| Compound | Space group | System | Theory | Remark | Result | experiment |
|---|---|---|---|---|---|---|
| FeNiGe2O6 | #148 | - | MACE-MPA-0 (machine-learned potential) | not the ground state | G_Hill 45.48 GPa; Hill-averaged Young's modulus 120.6 GPa; second-order elastic constant C11 297.2 GPa; second-order elastic constant C12 112.5 GPa; second-order elastic constant C13 42.81 GPa; second-order elastic constant C33 143.3 GPa | - |
| LaLuSi2O7 | #5 | - | PBE0@PBE | - | calculated energy band gap 7.5 eV | - |
| Fe-Pt-Au-Ni compound FePtAuNi | #47 | - | r2SCAN | not the ground state | magnetic moment per atom 1.1 Bohr magnetons per atom | - |
| Hg2AsCl | R3m | - | LDA | - | lattice parameter a 4.392 Å; lattice parameter c 20.50 Å; ρ_calc 7.441 g/cm³; mean nearest-neighbour distance 2.593 Å | - |
| ZrSi5N8 | Pm | -0.8% biaxial strain in the (100) plane | PBE | - | lattice parameter a 7.846 Å; lattice parameter b 2.980 Å; lattice parameter c 7.818 Å; ρ_calc 3.524 g/cm³; mean nearest-neighbour distance 1.757 Å; shortest N–neighbor distance in the first coordination shell 1.689 Å | - |
| zinc-blende GaAs | F-43m | -4.5% uniaxial strain along [111] | GW (G₀W₀@PBE) | doubtful: the step to a band edge, which was taken from another method's bands, may not hold here | calculated energy band gap 0.2 eV | unstrained GaAs (zincblende, F-43m): band gap 1.43 eV |
| magnesium indium aluminum oxide (Mg2InAl3O8) | #8 | -2.4% equibiaxial strain in (100) | PBEsol | - | longest Al bond length in the first coordination shell 2.011 Å; lattice strain Δd/d0 of the (100) planes 1.883 % | - |
| lead zirconium niobium oxide (Pb2ZrNbO6) | #99 | - | SevenNet-0 (machine-learned potential) | - | frequency of the lowest Γ-point optical mode (negative values denote imaginary frequencies) -25.49 cm-1 | - |
| NaCl-type BaS | - | - | PBE | - | heat of formation -2.1 eV per atom | formation enthalpy -443.5 kJ/mol (NaCl type, 298 K) |
| iridium cobalt silicide (IrCoSi2) | #123 | - | PET-OMat-S (machine-learned potential) | doubtful: it relaxed to a cell whose proportions differ from the given one's by over 8% | heat of formation -0.4 eV per atom | - |
| cubic CsPbF3 | Pm-3m | -1% uniaxial strain along [111] | PBE+D3(BJ) | - | average volume per atom 23 Å³ per atom | unstrained CsPbF3 (Pm-3m): volume 21.77 Å³/atom (diffraction) |
| rocksalt TaC | - | - | WC | - | second-order elastic constant C44 180.4 GPa | C44 153 GPa (B1, single crystal, ultrasonics) |
| cobalt osmium nitride (Co4OsN4) | #215 | - | PET-OMat-S (machine-learned potential) | - | compression modulus 246 GPa | - |
| indium aluminum nitride (InAl2N3) | #8 | - | PBEsol | - | calculated Eg^dir 1.718 eV | - |
| zirconium molybdenum nitride (ZrMoN2) | #156 | same cell size and shape as TiMoN2 | PW91 | - | average DOS within approximately ±0.2 eV of the Fermi level 0.476 states/eV per atom; mean Fermi speed 2.519 10⁵ m/s | - |
| Sc2Sn2O7 | Fd-3m | at 12 GPa | PBEsol | - | lattice parameter a 9.893 Å; ρ_calc 6.028 g/cm³; mean nearest-neighbour distance 2.043 Å; shortest O–neighbor distance in the first coordination shell 2.005 Å; longest O bond length in the first coordination shell 2.142 Å; relative volume change -5.553 % | - |